DFT results

With DFT-r2SCAN, we obtain for magnesium metatitanate (C2/m) a lattice constant a of 11.17 Å, a cell parameter along the b axis of 2.948 Å, a unit cell dimension c of 6.553 Å, a calculated density of 3.824 g/cm3, an average nearest-neighbor distance ⟨d_NN⟩ of 1.897 Å and an angle between the a and c axes of the conventional cell of 104.7 °. In experiments on MgTiO3 (geikielite, ilmenite type, R-3), the density is 3.896 g/cm³ (299 K, X-ray diffraction).
Calculations on In2MgSb(010) (Cm) (film thickness 4.1 Å) with PBE+D3(BJ) (remark: doubtful: it includes the strain energy of another functional's geometry) yield a γ_surf of 0.68 J m⁻².
Calculations on Bi2Tl (P6/mmm) with PET-OMAD-S (machine-learned potential) yield a formation energy of -0.04 eV/atom.
With DFT-PBE, we obtain for Ta4C5(001) (I4/m) (film thickness 4.4 Å) a work function φ of 4.35 eV.
With PET-OMat-S (machine-learned potential), we obtain for Ge substituting for In in Sc3InN4 (I4/mmm) (1 in 4) a ΔE_sub of 0.65 eV.
With DFT-PBE, we obtain for hafnium mononitride (Immm) a DOS within ~0.4 eV of E_F of 0.304 states/eV per atom, a direction-averaged Drude plasma frequency of 9.151 eV and a ρ_0λ averaged over transport directions of 6.577 10⁻¹⁶ Ω m². In experiments on HfN (Fm-3m), the plasma energy is 8.01 eV (film, 295 K, Drude-Lorentz fit to published optical spectra).
With DFT-PBE, we obtain for Al4P3As (I2_12_12_1) a mean clamped-ion dielectric constant of 8.459.
Calculations on MoSeTe (P3m1) with PET-OMat-S (machine-learned potential) (remark: doubtful: it includes the strain energy of another functional's geometry) yield a formation energy of -0.45 eV/atom.
Calculations on niobia(010) (Pmmn) (film thickness 6.4 Å) with DFT-PBEsol yield a calculated band gap of 1.84 eV. In the lab, bulk Nb2O5 (amorphous) shows a band gap of 3.4 eV.
Calculations on InAl3PAs2Sb (Amm2) with DFT-PBEsol yield a cell volume per atom of 19.8 Å3/atom.
Calculations on δ′-niobium mononitride(10-10) (film thickness 5.2 Å) with DFT-PBE yield an average nearest-neighbor distance ⟨d_NN⟩ of 2.133 Å, an extent of the slab's atomic coordinates along the surface normal of 3.791 Å and a minimum interatomic distance of 2.117 Å.
Calculations on the (100) surface of LaPd2Sb2 (P4/nmm) (6.9 Å film) with DFT-PBE yield a DOS within ~0.2 eV of E_F of 0.481 states/eV per atom.
Calculations on GeHfO4(10-10) (P6_3mc) (film thickness 5.2 Å) with DFT-r2SCAN yield a γ_surf of 1.25 J m⁻².
Calculations on a 2D sheet of zinc diiodide (P4_2/nmc) (1-layer slab) with HSE06@PBE yield an EA of 2.83 eV.
Calculations on the neutral O vacancy (next to 1 Ga) in indium gallium zinc oxide (R3m) (28-atom supercell, +0.8% in-plane biaxial strain, (0001)-oriented in the ordered crystal's frame, pure-element reservoirs) with PBE+D3 (remark: doubtful: it includes the strain energy of another functional's geometry) yield an E_f of 4.21 eV.
Calculations on Al4Sr(100) (I4/mmm) (film thickness 4.4 Å) with DFT-PBEsol yield a work function φ of 3.79 eV. Measurements on Al4Sr (body-centred tetragonal, I4/mmm) find a work function of 3.05 eV (film, (001) face, UPS secondary electron cutoff).